Computed values

Sc6Co4NiPd (I4/mmm) by r2SCAN+rVV10 => magnetic moment 0.1 Bohr magnetons per atom
delta′-NbN (P63/mmc), +1.5% uniaxial strain along [1-100], other dimensions held by CHGNet 0.3.0 (machine-learned potential) => energy relative to the unstrained structure 1.690 meV per atom, uniaxial stress (+ tensile, − compressive) 3.419 GPa
Cd3PBr2Cl (Pm) by HSE => computed minimum direct band gap 2.155 eV
Pb3CdSe2Te2 (R3m) by LDA => hole eff. mass (directional harmonic avg.) 0.253 m₀
Cd5S3Se2 (I-4m2), -1% uniaxial strain along [001] by DD-RSH-CAM => computed minimum direct band gap 2.190 eV
B2 RhAl (Pm-3m), +2% biaxial strain in the (111) plane by GGA-PBEsol => near-Fermi-level density of states (DOS, window half-width ≈ 0.2 eV) 0.318 states/eV per atom, mean carrier speed at the Fermi energy 5.130 10⁵ m/s, energy relative to the unstrained structure 12.69 meV per atom, mean in-plane normal stress in the tension-positive convention 7.593 GPa
Nb3Pd (Pm-3n) by HSE => heat of formation -0.2 eV per atom
Sr2CuSi (R3m) by HSE => volume per atom 32 Å3/atom
K3Sb (P63/mmc) by HSE => density ρ 2.291 g/cm^3, mean nearest-neighbour distance 3.550 Å, cell length a 6.086 Å, unit-cell edge length c 10.80 Å, avg. NN distance at the Sb site (11 neighbors) 3.768 Å [experimental value: density 2.35 g/cm³ (hexagonal, calculated density), a = 6.037, c = 10.716 Å (hexagonal)]
Ga3BNAs3 (Pmm2) by r²SCAN (remark: without LO-TO splitting) => highest-frequency Γ mode without LO–TO splitting 614 cm^-1
Pd4Si (Cmmm) by r²SCAN (remark: without LO-TO splitting) => highest-frequency Γ mode without LO–TO splitting 360 cm^-1
InGa3P3As (R3m) by r²SCAN => computed minimum direct band gap 0.769 eV
TiAl3 (P4/mmm) by BEEF-vdW => near-Fermi-level density of states (DOS, window half-width ≈ 0.2 eV) 0.782 states/eV per atom, mean carrier speed at the Fermi energy 3.846 10⁵ m/s
Ti3MgC (Pm-3m), on the lattice of Ti3AlC by WC => near-Fermi-level density of states (DOS, window half-width ≈ 0.2 eV) 0.576 states/eV per atom
Co4NbV3 (I4/mmm) by PET-OMat-S (machine-learned potential) => heat of formation -0.1 eV per atom
CsBr2 (C2/m) by r2SCAN+SOC => volume per atom 47 Å3/atom
ScBi3Se4Cl4 (Cm) by r2SCAN+D3(BJ) => computed band gap E_g 1.9 eV
CsCdYF6 (P312) by BEEF-vdW => minimum optical phonon frequency ω_min at the Γ point (imaginary modes negative) 55.55 cm^-1
RhPd (P4/mmm), on the lattice of RhNi by r2SCAN+SOC => near-Fermi-level density of states (DOS, window half-width ≈ 0.2 eV) 1.156 states/eV per atom
Ca3Ti2O7 (I4/mmm) by SevenNet-0+D3(BJ) (machine-learned potential) => heat of formation -3.2 eV per atom [experimental value: Ca3Ti2O7 (Cmc21): formation enthalpy -3.454 eV/atom (298 K)]
SnGe3Se3Te (Pm), -2.4% biaxial strain in the (001) plane, other dimensions held by LC-ωPBE => computed minimum direct band gap 4.346 eV
Al3BP3Sb (Amm2) by r²SCAN => heat of formation -0.4 eV per atom
chalcopyrite MgSiP2, -1% uniaxial strain along [110] by HSE => computed band gap E_g 2.0 eV [experimental value: unstrained MgSiP2 (chalcopyrite, I-42d): band gap 2.34 eV (UV-vis-NIR transmittance)]
PbHg3Se2Te2 (Cm) by PET-OMat-S (machine-learned potential) (remark: without LO-TO splitting) => highest-frequency Γ mode without LO–TO splitting 159 cm^-1
W2RuCu (Cmmm), on the lattice of W2RuPt by r²SCAN => computed band gap E_g 0.0 eV
Na3As-type K3As (P63/mmc) by r2SCAN50 => computed minimum direct band gap 2.500 eV
C5Sn3 (R3m) by HSE => computed band gap E_g 0.0 eV
TiMoCN (P4mm) by r²SCAN => density ρ 7.046 g/cm^3, mean nearest-neighbour distance 2.121 Å, cell length a 3.043 Å, unit-cell edge length c 8.644 Å, avg. NN distance at the Mo site (6 neighbors) 2.156 Å
Ruddlesden-Popper Ba2ZrO4, -1% uniaxial strain along [100] by GGA-PBEsol => computed band gap E_g 3.0 eV
In2TeSe (Cm) by r2SCAN+D3(BJ) (remark: doubtful: it relaxed to a cell whose proportions differ from the given one's by over 8%) => minimum optical phonon frequency ω_min at the Γ point (imaginary modes negative) 59.00 cm^-1
In3SbS3 (Cm) by GGA-PBEsol => volume per atom 31 Å3/atom
Mo4Ir3Pt (Cmm2) by r2SCAN+SOC => volume per atom 15 Å3/atom